- In4I4Br (C2/m): r²SCAN+rVV10 theoretical band-gap energy 0.00 eV
- intermetallic TiFe4Ga3 (Pmmm): DFT (r2SCAN) theoretical band-gap energy 0.00 eV
- CeP2 (cerium phosphide) (P21/c): DFT (r2SCAN) theoretical band-gap energy 0.00 eV
- K3Pr2DyS6 (potassium praseodymium dysprosium sulfide) (C2/m): r²SCAN+rVV10 (remark: 4f levels left out) theoretical band-gap energy 2.55 eV
- BiIn2AlS6 (C2/c): hybrid DFT (HSE06) theoretical band-gap energy 2.15 eV
- Ni2Ti3V(PO4)6 (P1): hybrid DFT (HSE06) theoretical band-gap energy 1.52 eV
- Cr2GeVSe6 (R3): hybrid DFT (HSE06) theoretical band-gap energy 0.00 eV
- NpI2Cl5 (P-1): hybrid DFT (HSE06) theoretical band-gap energy 0.80 eV
- SrHg2Cl6 (strontium mercury chloride) (C2/m): hybrid DFT (HSE06) theoretical band-gap energy 3.44 eV
- Ba(ClO3)2 (Fdd2): hybrid DFT (HSE06) theoretical band-gap energy 7.13 eV
- CuZn2F6 (P42/mnm): hybrid DFT (HSE06) theoretical band-gap energy 4.43 eV
- Rb5CuAs2 (rubidium copper arsenide) (P63/mmc): hybrid DFT (HSE06) theoretical band-gap energy 0.69 eV
- La4UN5 (lanthanum uranium nitride) (I4): hybrid DFT (HSE06) theoretical band-gap energy 0.00 eV
- KPu(AsO4)2 (C2/m): hybrid DFT (HSE06) theoretical band-gap energy 2.28 eV
- FrAg3S2 (P-3m1): r²SCAN+rVV10 theoretical band-gap energy 2.25 eV
- LiLaHf2N4 (Cmcm): hybrid DFT (HSE06) theoretical band-gap energy 0.90 eV
- CsCuCdO2 (P2/c): hybrid DFT (HSE06) theoretical band-gap energy 2.81 eV
- intermetallic Mg4Ag2In3 (P-1): DFT (r2SCAN) theoretical band-gap energy 0.00 eV
- K4Ce3ZrS8 (potassium cerium zirconium sulfide) (R-3m): r²SCAN+rVV10 theoretical band-gap energy 0.00 eV
- CdC4N2H4Cl2 (C2/m): GW (G₀W₀@r²SCAN) theoretical band-gap energy 5.30 eV
- Rb3HI2 (P-3m1): hybrid DFT (HSE06) theoretical band-gap energy 4.31 eV
- FrPrTe2 (francium praseodymium telluride) (R-3m): hybrid DFT (HSE06) (remark: 4f levels left out) theoretical band-gap energy 1.89 eV
- Ti3PdZn2 (P4mm): DFT (r2SCAN) theoretical band-gap energy 0.00 eV
- Gd2Sn2O7 (gadolinium tin oxide) (Fd-3m): hybrid DFT (HSE06) theoretical band-gap energy 4.53 eV; vs expt.: band gap 4.9 eV (experimental value quoted from Pei et al.)